{"compound": "AgAsSe2", "space_group": "No. 166", "method": "PBEsol", "lattice constant a [Å]": 3.868, "cell length c [Å]": 19.05, "mass density [g/cm^3]": 6.874, "⟨d_NN⟩ [Å]": 2.727, "measured": "a = 3.915, c = 20.376 Å (diffraction)"}
{"compound": "AlGa3O6", "space_group": "R3", "method": "PBEsol", "average volume per atom [Å^3/atom]": 9.4}
{"compound": "VTiCoSi2", "space_group": "No. 119", "method": "PBE", "magnetic moment per atom [μ_B/atom]": 0.44}
{"compound": "Cu2AlGaO4", "space_group": "No. 149", "method": "revPBE", "remark": "doubtful", "orientationally averaged effective hole mass (harmonic average) [m_0]": 3.993}
{"compound": "RbZn4As3", "space_group": "No. 123", "method": "PBEsol", "enthalpy of formation [eV per atom]": -0.26}
{"compound": "Ga5P4As", "space_group": "R3m", "method": "GFN1-xTB (tight binding)", "average volume per atom [Å^3/atom]": 22.8}
{"compound": "ScInGa2O6", "space_group": "R3", "system": "+1.6% biaxial strain in the (0001) plane", "method": "SevenNet-l3i5 (machine-learned potential)", "E_strain [meV/atom]": 6.168, "mean in-plane stress σ_∥ (positive = tensile) [GPa]": 5.386}
{"compound": "TiZrN2", "space_group": "No. 123", "method": "PBE", "D(E) averaged from about 0.2 eV below to about 0.2 eV above E_F [states/eV per atom]": 0.425, "avg. Fermi velocity v_F [10⁵ m/s]": 7.206}
{"compound": "Sn2HfNbO6", "space_group": "No. 123", "method": "RPBE", "D(E) averaged from about 0.2 eV below to about 0.2 eV above E_F [states/eV per atom]": 0.346}
{"compound": "fcc Co", "method": "PBE+SOC", "magnetic moment per atom [μ_B/atom]": 1.64, "measured": "saturation moment per atom 1.7 μB (fcc, approximate value)"}
{"compound": "V4CN3", "space_group": "No. 156", "system": "-0.75% [11-20] uniaxial strain", "method": "MACE-MPA-0 (machine-learned potential)", "remark": "doubtful: it relaxed to a cell whose proportions differ from the given one's by over 8%", "E_strain [meV/atom]": 0.102, "uniaxial stress (tension positive) [GPa]": -0.426}
{"compound": "LaScTa2O8", "space_group": "No. 8", "system": "under biaxial strain of -1.5% in the (001) plane", "method": "MACE-MPA-0+D3(BJ) (machine-learned potential)", "average volume per atom [Å^3/atom]": 13.2}
{"compound": "SnSiO4", "space_group": "No. 9", "method": "PBEsol", "theoretical E_g [eV]": 2.99}
{"compound": "tetragonal Zn3P2", "system": "-1% [110] uniaxial strain", "method": "MACE-MPA-0+D3(BJ) (machine-learned potential)", "E_strain [meV/atom]": 0.316, "uniaxial stress (tension positive) [GPa]": -0.562}
{"compound": "Al12Sb3PAs8", "space_group": "No. 8", "system": "under biaxial strain of +1% in the (001) plane", "method": "PBE0@PBE", "theoretical direct band gap [eV]": 2.699}
{"compound": "A15 Mo3Ga", "space_group": "No. 223", "system": "under biaxial strain of +1.5% in the (001) plane", "method": "PBE", "mass density [g/cm^3]": 9.512, "⟨d_NN⟩ [Å]": 2.562, "shortest Ga nearest-neighbour distance [Å]": 2.765, "longest Ga–X distance (X = first-shell neighbor) [Å]": 2.815, "(001) out-of-plane strain [%]": -0.883}